Crystal	Symmetry	System	Functional	Remark	Result	lab value
CdSn5O6	Cm	-	hybrid DFT (HSE06)	-	calculated electronic band gap 0.97 eV	-
Ba2GaSbO6	P4/mmm	-	DFT-PBE	doubtful	near-Fermi-level density of states (DOS, window half-width ≈ 0.2 eV) 0.021 states/eV per atom	-
W2SSe3	P3m1	-0.5% uniaxial strain along [1-100]	GFN1-xTB (tight binding)	-	cell volume per atom 18.3 Å³/atom	-
BiNaO3	C2/m	-	SevenNet-0 (machine-learned potential)	-	lowest ω_opt(Γ) (< 0 if imaginary) 88.40 cm-1	-
Bi2Se3	Pnma	-2.4% (010) biaxial strain	GFN1-xTB (tight binding)	-	cell volume per atom 24.6 Å³/atom	unstrained Bi2Se3 (Pnma): volume 28.11 Å³/atom (diffraction)
SrSnF4	P4/nmm	-	HSE06@PBE	-	calculated electronic band gap 4.39 eV	-
NiPtLiF6	P42nm	-	DFT (r2SCAN)	-	maximum atom-resolved spin moment 1.750 Bohr magnetons	-
LiInO	P4/mmm	-	SevenNet-0 (machine-learned potential)	-	formation energy per atom -1.15 eV per atom	-
CuNiPt2	P-6m2	-	EAM (force field)	-	lowest ω_opt(Γ) (< 0 if imaginary) 46.25 cm-1	-
SnZnAs2	I-42d	at the lattice parameters of ZnGeAs2	WC	-	bulk elastic modulus 100 GPa	-
W3Mo2	Fmmm	-3% biaxial strain in the (001) plane, other dimensions held	PET-MAD-S 1.6 (machine-learned potential)	-	ΔE vs. the undeformed cell 46.37 meV per atom; average in-plane stress (tensile positive) -16.46 GPa	-
β-Cr2N	P-31m	+0.75% (0001) biaxial strain	PET-OMAD-S (machine-learned potential)	-	ΔE vs. the undeformed cell 0.983 meV per atom; average in-plane stress (tensile positive) 2.196 GPa	-
CuTi	P-6m2	P = 7.5 GPa	RPBE	-	calculated electronic band gap 0.00 eV	-
ordered Hf0.6Zr0.4N	C2/m	-3% strain along the [100] axis, no transverse cell relaxation	PET-MAD-S 1.6 (machine-learned potential)	-	ΔE vs. the undeformed cell 12.35 meV per atom; longitudinal stress in uniaxial tension (+) or compression (−) -11.37 GPa	-
Sc2Te3	R-3m	-	PBE+D3(BJ)	-	elastic constant C33 55.05 GPa; elastic constant C44 18.25 GPa; ν (Hill average) 0.229; polycrystalline longitudinal sound velocity 3.395 km/s; speed of sound (shear waves, polycrystal) 2.013 km/s; Debye temperature derived from elastic moduli 217.5 K	-
NbTiO4	Cmmm	-	DFT-PBE	-	cell volume per atom 11.4 Å³/atom	-
AlScO3	P63/mmc	-	MACE-MPA-0+D3(BJ) (machine-learned potential)	-	elastic constant C44 143.0 GPa; ν (Hill average) 0.276; polycrystalline longitudinal sound velocity 9.411 km/s; speed of sound (shear waves, polycrystal) 5.235 km/s; Debye temperature derived from elastic moduli 795.3 K	AlScO3 (Pnma): longitudinal speed of sound 9.25 km/s (polycrystal, bulk density 4.15 g/cm3), transverse speed of sound 4.86 km/s (polycrystal, bulk density 4.15 g/cm3)
AlNbC2	P3m1	-	DFT-PBE	-	ρ 4.773 g/cc; average nearest-neighbor distance ⟨d_NN⟩ 2.062 angstrom; unit-cell edge length a 3.557 angstrom; lattice constant c 4.569 angstrom; mean bond length between the Al site and its 4 nearest neighbours 2.077 angstrom	-
ZnPbNCl	P3m1	+3% biaxial strain parallel to (0001), zero out-of-plane strain	rev-vdW-DF2	-	average nearest-neighbor distance ⟨d_NN⟩ 2.145 angstrom; minimum first-shell coordination distance d_min of Cl 2.478 angstrom; maximum first-shell Cl–neighbour separation r_max 2.478 angstrom	-
BiNa3O4	I-42m	-	PET-OMat-S (machine-learned potential)	-	cell volume per atom 17.8 Å³/atom	BiNa3O4 (P2/c): volume 13.08 Å³/atom (diffraction)
cubic Laves phase Mo2Hf	-	-	DFT-PBEsol	-	cell volume per atom 17.5 Å³/atom	volume 17.93 Å³/atom (diffraction)
rock-salt LaSb	Fm-3m	+0.5% biaxial strain in the (001) plane	revPBE+D3(BJ)-ATM	-	calculated electronic band gap 0.00 eV	unstrained LaSb (NaCl type, Fm-3m): band gap 0 eV (a metal, no gap)
NiMoSi	F-43m	at the lattice parameters of NbNiSi	DFT-PBEsol	-	calculated electronic band gap 0.00 eV	-
Ca2FeI6	Fm-3m	-	DFT (LDA)	-	cell volume per atom 30.7 Å³/atom	-
PdS	Fm-3m	-	DFT-PBE	-	near-Fermi-level density of states (DOS, window half-width ≈ 0.2 eV) 0.582 states/eV per atom; average v_F 8.631 10⁵ m/s; Hill shear modulus 32.00 GPa; Hill Young's modulus E_H 88.45 GPa; relative total energy (P42/m phase taken as zero) 218.9 meV per atom; ν (Hill average) 0.382	-
GaP	-	[110], [001] shear strain component = +1.5%	DFT-PBEsol	doubtful	CBM effective mass 0.32 m_e	GaP (F-43m): electron mass 0.25 m_e (n-type, cyclotron mass, B along [100], pulsed-field cyclotron resonance)
nickeline (NiAs)	-	-	DFT-PBE	-	unit-cell edge length a 3.650 angstrom; lattice constant c 5.042 angstrom; ρ 7.628 g/cc; average nearest-neighbor distance ⟨d_NN⟩ 2.456 angstrom	a = 3.618, c = 5.034 Å (niccolite, 298 K, X-ray diffraction), density 7.57 g/cm³ (niccolite, 273 K)
TiSrO3	P4mm	P = 1.5 GPa	DFT-PBEsol	-	calculated electronic band gap 1.83 eV	TiSrO3 (perovskite) at ambient pressure: band gap 3.2 eV (approximate value)
NbAs	P-6m2	-	DFT-PBEsol	-	near-Fermi-level density of states (DOS, window half-width ≈ 0.2 eV) 0.201 states/eV per atom	-
ordered Ta1.5Nb1.5CN2	P-3m1	-	DFT-PBEsol	-	cell volume per atom 10.7 Å³/atom	-
α-GaLiO2	R-3m	+2.4% strain along the [11-20] axis, no transverse cell relaxation	DFT-PBEsol	without LO-TO splitting	maximum zone-center phonon frequency (no LO-TO splitting) 552 cm-1	-
GaSBr	Pmmn	-2.4% axial strain in the [010] direction	PBE+D3(BJ)	-	maximum first-shell S–neighbour separation r_max 2.482 angstrom; average transverse strain 1.180 %	-